Simulation summary

Within DFT (r2SCAN), CuScSe$_{2}$ (I$\bar{4}$2d) is found to have an enthalpy of formation of -1.1 eV atom⁻¹. KFe$_{2}$As$_{2}$ (I4/mmm) was studied in DFT (PBE), where its enthalpy of formation equals -0.3 eV atom⁻¹. ordered Ga$_{0.8}$Al$_{0.2}$P (Imm2) was studied in DFT (r2SCAN) (remark: doubtful: it includes the strain energy of another functional's geometry), where its enthalpy of formation equals -0.6 eV atom⁻¹. Within rev-vdW-DF2, a two-dimensional structure of TiPtSe$_{2}$Te$_{2}$ (Pm) (1-layer) is found to have an enthalpy of formation of -0.5 eV atom⁻¹. Tl$_{3}$VS$_{4}$ (I$\bar{4}$3m) was studied in MACE-MPA-0 (machine-learned potential), where its enthalpy of formation equals -0.6 eV atom⁻¹. A two-dimensional structure of BiSbI$_{6}$ (R3) (1-layer) was studied in PBE+D3 (remark: doubtful: it includes the strain energy of another functional's geometry), where its enthalpy of formation equals -0.6 eV atom⁻¹. A two-dimensional structure of SnHfPtSe$_{6}$ was studied in DFT (PBEsol), where its enthalpy of formation equals -0.7 eV atom⁻¹. MoAlGe (P3$_{2}$12) was studied in DFT (PBE), where its enthalpy of formation equals -0.2 eV atom⁻¹. Ni$_{6}$CuAgAl$_{8}$ (Cmmm) was studied in DFT (LDA), where its enthalpy of formation equals -0.6 eV atom⁻¹. Within DFT (LDA), In$_{2}$O$_{3}$ (C2/m) (remark: doubtful: it includes the strain energy of another functional's geometry) is found to have an enthalpy of formation of -1.8 eV atom⁻¹. Experiment gives In2O3 (Ia-3) a formation enthalpy of -1.93 eV/atom (298 K). Within DFT (PBE), Mg2Zn3O5 (Imm2) is found to have an enthalpy of formation of -1.9 eV atom⁻¹. Within DFT (PBEsol), ordered Sn$_{0.25}$Si$_{0.75}$O$_{2}$ (Immm) is found to have an enthalpy of formation of -2.4 eV atom⁻¹. Sc4AlInN6 (C2/m) was studied in DFT (PBE) (remark: doubtful: it includes the strain energy of another functional's geometry), where its enthalpy of formation equals -1.4 eV atom⁻¹. Within DFT (PBE), ordered Mg$_{0.5}$Zn$_{0.5}$O (P3m1) (remark: doubtful: it includes the strain energy of another functional's geometry) is found to have an enthalpy of formation of -2.1 eV atom⁻¹. Within DFT (r2SCAN), Ta$_{4}$NbMoC$_{6}$ (Cm) is found to have an enthalpy of formation of -0.6 eV atom⁻¹. CaGa$_{2}$ (P6$_{3}$/mmc) was studied in DFT (r2SCAN) (remark: doubtful: it includes the strain energy of another functional's geometry), where its enthalpy of formation equals -0.6 eV atom⁻¹. As measured, it has a formation enthalpy of -116 kJ/mol (give or take 0.05, at 298 K, by liquid-gallium solution calorimetry). Within DFT (PBE), scheelite-type AgReO$_{4}$ is found to have an enthalpy of formation of -1.3 eV atom⁻¹. Experimentally, it has a formation enthalpy of -176 kcal/mol (298 K). Within r²SCAN+D4, ordered Cd$_{0.5}$Zn$_{0.5}$Se (P3m1) (remark: doubtful: it includes the strain energy of another functional's geometry) is found to have an enthalpy of formation of -0.8 eV atom⁻¹. PbSi$_{3}$C$_{3}$Sn (Pm) was studied in PET-OMAD-S (machine-learned potential), where its enthalpy of formation equals 0.4 eV atom⁻¹. NbMoS$_{4}$ (Pmn2$_{1}$) was studied in DFT (PBEsol), where its enthalpy of formation equals -0.8 eV atom⁻¹. ScInAlN$_{3}$ (P2$_{1}$/m) was studied in DFT (PBEsol) (remark: doubtful: it includes the strain energy of another functional's geometry), where its enthalpy of formation equals -1.2 eV atom⁻¹. SrMg$_{2}$CO (P3m1) was studied in MACE-MPA-0+D3(BJ) (machine-learned potential), where its enthalpy of formation equals -0.9 eV atom⁻¹. Within DFT (r2SCAN), K$_{3}$AuSi$_{3}$Ge (Pmn2$_{1}$) is found to have an enthalpy of formation of -0.2 eV atom⁻¹. Within PW91, C11b NbSi$_{2}$ (I4/mmm) is found to have an enthalpy of formation of -0.4 eV atom⁻¹. When NbSi2 (P6222) is measured, the formation enthalpy is -138.2 kJ/mol. Within MACE-MPA-0+D3(BJ) (machine-learned potential), a two-dimensional structure of Sn$_{2}$GeSe$_{6}$ (C2/m) (1-layer) is found to have an enthalpy of formation of -0.2 eV atom⁻¹. Within DFT (LDA), ordered Hf$_{0.2}$Zr$_{0.8}$ (P$\bar{6}$m2) (remark: doubtful: it includes the strain energy of another functional's geometry) is found to have an enthalpy of formation of 0.0 eV atom⁻¹. Within SevenNet-l3i5 (machine-learned potential), MoCrAl (I4mm) is found to have an enthalpy of formation of -0.1 eV atom⁻¹. Within DFT (PBEsol), ordered Na$_{0.5}$Li$_{0.5}$NbO$_{3}$ (R3m) is found to have an enthalpy of formation of -2.6 eV atom⁻¹. Within DFT (r2SCAN), ordered Ag$_{5}$PS$_{4}$I$_{1.5}$Cl$_{0.5}$ (Cm) is found to have an enthalpy of formation of -0.3 eV atom⁻¹. Within PBE+D4, Ba4Te3Se (Pm-3m) is found to have an enthalpy of formation of -1.8 eV atom⁻¹. Ta$_{2}$NbTe$_{6}$ (C2/m) was studied in revPBE (remark: doubtful: it includes the strain energy of another functional's geometry), where its enthalpy of formation equals -0.4 eV atom⁻¹. Within vdW-DF-C09, a sheet of Sb4S3Te3 (Cm) (1 layer) (remark: doubtful: it includes the strain energy of another functional's geometry) is found to have an enthalpy of formation of -0.2 eV atom⁻¹.